First-principles data

- InKCs2BrCl3 [Pm]: PBEsol me* 0.64 m_0
- ordered Sn0.5Ge0.5Pb3 [P3m1]: PBEsol (remark: without LO-TO splitting) maximum zone-center phonon frequency (no LO-TO splitting) 159 cm^-1
- SnPd6Nb [P4/mmm]: r2SCAN lattice parameter a 3.964 angstrom, unit-cell edge length c 7.976 angstrom, D_calc 11.26 g/cc, average nearest-neighbor distance ⟨dNN⟩ 2.764 angstrom
- AlScSi [P-62m]: PBEsol electrical resistivity at 300 K 60.2 μΩ-cm
- Ga2In2S3Se [Cm], +3% (100) biaxial strain: r2SCAN+D3(BJ) softest optical mode frequency at q = 0 (negative if unstable) 53.97 cm^-1
- Au3Ga [Pm-3m]: HSE03 calculated band-gap energy 0.00 eV
- Au3Fe [Pmmn], using the TaAu3 cell parameters: r2SCAN D(E) averaged from about 0.2 eV below to about 0.2 eV above EF 0.408 states/eV per atom, electron spin polarization in an energy window around EF -36.89 %, largest local spin magnetic moment μ_spin 3.465 μB [observed: unstrained Au3Fe (alloy, Fm-3m): ordered moment 3 μB (for Fe, SQUID magnetometry)]
- Ti2Nb2SeS [Imma], +3.38% shear strain between [010] and [001]: HSE06+D3(BJ) D(E) averaged from about 0.4 eV below to about 0.4 eV above EF 0.429 states/eV per atom, elastic strain energy 3.384 meV atom⁻¹, shear stress σs 2.017 GPa
- NbTaSnO6 [Cm], -1% (001) biaxial strain: LDA average volume per atom 13.8 Å³/atom
- Ba2AuAlO4 [P4/mmm]: r2SCAN average volume per atom 15.6 Å³/atom
- AgLi2AsS4 [I-42m]: r2SCAN+D4 formation energy -0.75 eV atom⁻¹
- BiZn3I3 [Pm]: HSE12s calculated lowest direct bandgap 1.050 eV